Computed values

formula; symmetry; case; measured; method; remark; result
S6 Sn1 Ta1 Zr1; P3m1; -; -; HSE06+D3(BJ); -; "density of states within about 0.2 eV of the Fermi energy 0.223 states/eV per atom; VRH shear modulus G 32.88 GPa; E_VRH 80.55 GPa; elastic constant C11 156.0 GPa; elastic constant C12 39.38 GPa; elastic constant C13 13.80 GPa"
Al1 Mg1 Sr2; R3m; using the Sr2MgZn cell parameters; -; HSE; -; "density of states within about 0.2 eV of the Fermi energy 0.760 states/eV per atom; ⟨vF⟩ 4.121 10⁵ m/s"
ordered Ge2.5Si0.5N4; R-3m; -; -; GGA-PBEsol; -; "transverse elastic wave velocity in the polycrystal 5.378 km/s; Debye temperature from elastic constants 830.5 K"
In1 Mg1 Ni2; P4/mmm; -; -; GGA-PBEsol; -; "density of states within about 0.2 eV of the Fermi energy 0.593 states/eV per atom; ⟨vF⟩ 4.931 10⁵ m/s; VRH shear modulus G 43.19 GPa; E_VRH 115.8 GPa; Drude plasma energy ħω_p averaged over directions 6.096 eV; free-carrier plasma energy in the ab plane 5.910 eV"
K1 Ru1 Se2; R3m; -; -; SCAN; -; theoretical energy band gap 0.0 eV
Al1 Br4 Cu1; I-4; -; -; PBEsol0; -; K0 9 GPa
alpha-cristobalite SiO2; -; -; volume 14.36 Å³/atom (301 K, diffraction); GGA-PBEsol; -; cell volume per atom 15 Å^3/atom
CaZnOS; P63mc; +1.5% uniaxial strain along [11-20]; -; r²SCAN; -; "lowest q = 0 optical phonon frequency ν_opt (minus sign if imaginary) 68.13 cm-1; mean clamped-ion dielectric constant 4.442; direction-averaged n(0) 2.108"
In4P3Bi; P-43m; -; -; GFN1-xTB (tight binding); -; cell volume per atom 30 Å^3/atom
Co4 Si4 Ta1 Zr1; Cmmm; biaxially strained by -0.8% in the (001) plane; -; PET-MAD-S 1.6 (machine-learned potential); without LO-TO splitting; highest Γ-point phonon frequency 564 cm-1
Cd2 Hg2 S5 Zn1; Imm2; -; -; r²SCAN; -; cell volume per atom 24 Å^3/atom
LuMo5; P4/mmm; -1% uniaxial strain along [100]; -; HSE; -; lowest q = 0 optical phonon frequency ν_opt (minus sign if imaginary) 63.03 cm-1